DFT results

Compound; Symmetry; System; experiment; Method; Result
NaGdO2; I41/amd; +3% (001) biaxial strain, out-of-plane dimension fixed; -; r2SCAN; largest on-site spin moment 6.871 μ_B
CsCrP2Se7; C2; +1% uniaxial strain along [100], other dimensions held; -; PBEsol; largest on-site spin moment 3.287 μ_B
CuNi2O4; Fd-3m; -; -; PBEsol; largest on-site spin moment 0.246 μ_B
V7FeAg4O16; Pm; -; -; PBE+U; largest on-site spin moment 4.270 μ_B
Cs2MnFeF8; P21/c; -; -; PBE+U; largest on-site spin moment 4.410 μ_B
CsK2Ni3F9; R-3m; -; -; r2SCAN; largest on-site spin moment 1.740 μ_B
TiVO4; Cmmm; -; -; HSE06; largest on-site spin moment 0.793 μ_B
CuInF4; R-3m; -; -; PBE; largest on-site spin moment 0.125 μ_B
LaCeBr6; P-6; -1.5% [0001] uniaxial strain; -; LDA; largest on-site spin moment 1.091 μ_B
VTe2; -; two-dimensional (2D) nanosheet; -; LDA; largest on-site spin moment 0.504 μ_B
BaMoP2O8; C2/m; +1% uniaxial strain along [001]; BaMoP2O8 (C2/m): ordered moment = 1.42 μB (for Mo, with a calculated covalent form factor, at 1.5 K, by neutron diffraction, on a powder); PBEsol; "largest on-site spin moment 1.667 μ_B; strain-induced change in total energy 0.250 meV atom⁻¹; uniaxial stress (+ tensile, − compressive) 0.805 GPa"
AgNiTi2F11; C2/m; -; -; r2SCAN; largest on-site spin moment 1.790 μ_B
LaFeGa2O6; I-42m; -; -; PBE+U; largest on-site spin moment 4.145 μ_B
CrGe2Se3; Immm; -; -; HSE06; largest on-site spin moment 3.828 μ_B
KCrSe2; R-3m; +1.5% equibiaxial strain in (0001); -; PBEsol; largest on-site spin moment 2.883 μ_B
Ce2S2Te; P-3m1; -; -; PBE; largest on-site spin moment 0.949 μ_B
CoAu2InP7; P21/m; -; -; PBE; largest on-site spin moment 0.900 μ_B
CoNi2TeO6; R3; -; -; PBE; largest on-site spin moment 2.547 μ_B
Rb4CrPtF12; R-3m; with the lattice vectors of K4CrPtF12; -; PBE; largest on-site spin moment 1.600 μ_B
CaNi4O8; R-3m; -3.6% equibiaxial strain in (0001); -; LDA; largest on-site spin moment 1.072 μ_B
LiAsCr4O8; I-4m2; -; -; revPBE; largest on-site spin moment 2.723 μ_B
NiWO4; P2/c; +1.5% [001] uniaxial strain; NiWO4 (P2/c): ordered moment = 2.25 μB (for Ni, by neutron diffraction, on a single crystal); r2SCAN; largest on-site spin moment 1.649 μ_B
MoOS; F-43m; -; -; PBEsol; largest on-site spin moment 1.719 μ_B
rhombohedral FeF3; R-3c; +3% biaxial strain in the (0001) plane; unstrained FeF3 (rhombohedral, R-3c): ordered moment = 4.45 μB (for Fe, neutron diffraction); r2SCAN; largest on-site spin moment 4.200 μ_B
La2TiFeO6; Amm2; -; -; PBE; largest on-site spin moment 3.469 μ_B
NaLa2FeO6; R-3; +2% (11-20) biaxial strain, out-of-plane dimension fixed; -; PBEsol; "largest on-site spin moment 2.335 μ_B; strain-induced change in total energy 7.009 meV atom⁻¹; average in-plane stress (tensile positive) 4.627 GPa"
LaBi2FeO6; R3; at 20 GPa; -; HSE06; largest on-site spin moment 4.148 μ_B
MoVSe4; P-6m2; -; -; LDA; largest on-site spin moment 0.503 μ_B
CuFeC2O6; R-3; -2.25% equibiaxial strain in (0001); -; PBE; "largest on-site spin moment 3.802 μ_B; strain-induced change in total energy 8.203 meV atom⁻¹; average in-plane stress (tensile positive) -5.614 GPa"
cochromite (CoCr2O4); -; -; -; MS2; largest on-site spin moment 2.776 μ_B
CrTi4NbN6; P-3m1; -; -; HSEsol; largest on-site spin moment 2.613 μ_B
Na2CoSnO4; C2/m; -; -; HSE06; largest on-site spin moment 2.630 μ_B